Calculated properties

hexagonal CuBeP [P63mc, #186]; HSE; heat of formation -0.21 eV atom⁻¹
orthorhombic AgTaS3 [Cmcm, #63]; vdW-DF3-opt2; mean atomic volume 18.4 Å³/atom; vs experiment: volume = 18.39 Å³/atom (diffraction)
orthorhombic chromium(II) chloride [Pnnm, #58]; r²SCAN+rVV10 (remark: or more); m*e along the heaviest axis 50 m_e
SrS4O13 [P1]; r²SCAN+rVV10; lowest optical phonon frequency 49 1/cm; highest phonon frequency at Γ with the non-analytical term correction 1486 1/cm; total hyperbolic bandwidth 507 1/cm; wavenumber of the lowest infrared-active vibration 68 1/cm
cubic CuTi3O3 [Pm-3m, #221]; r²SCAN; computed energy gap 0.00 eV
Sr2Mg17 [R-3m], wavelength: 350, thickness: 10; PBEsol, from the optical spectrum; Drude plasma energy ħω_p 4.00 eV
monoclinic Rb2MgSiS4 [C2, #5]; r²SCAN; calculated density 2.51 g/cm³; energy above the lowest-energy combination of other phases 21 meV atom⁻¹; cohesive energy 3.84 eV atom⁻¹
Ag2SrSiSe4 [I222]; r²SCAN+rVV10; heat of formation -0.86 eV atom⁻¹
CuBO2 [R-3m]; vdW-DF-cx; computed energy gap 1.61 eV
LiP2 [C2/m], temperature: 300; Boltzmann equation in PET-MAD, on a structure that the potential relaxed and DFT didn't; orientationally averaged κph at T = 300 K from the BTE with MLIP force constants 6.15 W/m·K; MLIP-BTE lattice thermal conductivity κL in the best-conducting direction at 300 K 11.15 W/m·K; lowest directional lattice thermal conductivity at 300 K from the Boltzmann transport equation with a machine-learning interatomic potential 3.21 W/m·K; κL anisotropy (max/min) at 300 K from the phonon BTE with an ML potential 3.48; Tr(κL)/3 of the isotope-pure crystal at 300 K from the phonon Boltzmann equation with an ML interatomic potential 6.18 W/m·K; mode-averaged relative phonon linewidth ⟨Γ/ω⟩ (MLFF + BTE, 300 K) 3.2 %
trigonal LiPd2CuH [P3m1, #156]; r²SCAN; net magnetization 0.00 μB/atom
orthorhombic HgZn(AsO4)(OH) [Pnma, #62]; DD-r²SCANH with spin-orbit coupling; computed energy gap 4.34 eV